First-principles data

Crystal & Symmetry & System & Theory & Remark & Volume [Å³/atom] & measured \\
\hline
cubic MgO2 & - & - & r2SCAN meta-GGA & - & 9 & - \\
Rh2 Ta1 & Cmcm & (010) plane strained biaxially by -2.4% & DFT-LDA & - & 14 & - \\
F4 Ta1 & I4/mmm & (001) plane strained biaxially by -3% & rVV10 & - & 12 & - \\
Cu1 Ga1 Sn1 & F-43m & - & r²SCAN+rVV10 & - & 19 & - \\
Bi2 Cs2 Ga2 O1 & C2/m & - & r2SCAN meta-GGA & - & 32 & - \\
cubic PtBi2 & - & - & HSE06 hybrid DFT & - & 25 & volume 25.08 Å³/atom (diffraction) \\
Al3 Au1 Sr1 & I4mm & - & SOGGA & - & 21 & - \\
N1 Ti3 & R-3c & - & r²SCAN+SOC & - & 14 & - \\
Ir1 N2 Pt1 Sr2 & Pmmm & - & MACE-MPA-0 (machine-learned potential) & - & 19 & - \\
Al1 Ca1 Zn1 & Imma & - & SCAN+rVV10 & - & 20 & - \\
Cu2CdGeTe4 & I-42m & -0.8% uniaxial strain along [001] & HSE06 hybrid DFT & - & 29 & - \\
GaAlAsN & P3m1 & - & GGA-PBEsol & - & 16 & - \\
C8 Ge3 Mo2 Ti3 & P3m1 & - & PET-OMAD-S (machine-learned potential) & - & 13 & - \\
Fe1 O1 Pd1 Te1 & P4/nmm & - & r2SCAN meta-GGA & doubtful: it relaxed to a cell whose proportions differ from the given one's by over 8% & 17 & - \\
In2BAs2Sb & Imm2 & - & r²SCAN-L & - & 25 & - \\
BaBi2O4 & C2/m & - & PET-OMAD-S+D3(BJ) (machine-learned potential) & - & 18 & - \\
Ag2 Cu1 In1 & P4/mmm & - & GGA-PBEsol & - & 16 & - \\
As1 Cd1 Ga1 S1 & R3m & (0001) plane strained biaxially by +2% & DFT-LDA & - & 24 & - \\
HfSn2S5Se & Cm & -3% uniaxial strain along [001] & r²SCAN+D3(BJ) & - & 23 & - \\
Na3InP2O8 & C2/m & - & r2SCAN meta-GGA & - & 12 & Na3InP2O8 (P21/m): volume 11.85 Å³/atom (diffraction) \\
Nb2ZrTiS4Se4 & C2/m & - & r²SCAN+D3(BJ) & - & 21 & - \\
Pb2TeI2 & R-3m & - & vdW-DF3-opt2 & - & 39 & - \\
Si2S & Cmcm & at 2 GPa & DFT-LDA & - & 19 & - \\
Cl6 K1 Li1 Pd1 & P312 & - & GGA-PBEsol & - & 26 & - \\
Al2BAs3 & P3m1 & - & r2SCAN meta-GGA & - & 20 & - \\
In2BC2 & I4/mmm & - & GGA-PBEsol & - & 13 & - \\
Ge1 Mo2 Si7 W2 & I4mm & - & MS-PBEl & - & 14 & - \\
NbTe2Br2 & P-1 & - & r²SCAN+D3(BJ)-ATM & - & 30 & - \\
Ag1 Hf1 Nb1 & P4/nmm & - & mBEEF & - & 18 & - \\
Ag3 As2 O8 Sc1 & C2/m & at a pressure of 4 GPa & GGA-PBEsol & - & 13 & - \\
NiSn & Cmcm & - & SevenNet-l3i5 (machine-learned potential) & - & 17 & NiSn (P63/mmc): volume 18.18 Å³/atom (diffraction) \\
Al1 B1 N1 P1 & Pmm2 & - & DFT-LDA & - & 11 & - \\